Computed values

Formula	Symmetry	experiment	Method	Electron effective mass m* [m0]
corundum-type Ga2O3	-	Ga2O3 (alpha (corundum, rhombohedral), R-3c): electron mass = 0.297 m_e (film, in the basal plane, infrared ellipsometry)	PBEsol	0.22
monoclinic C10H24P2O4	C2/m, No. 12	-	rev-vdW-DF2	2.16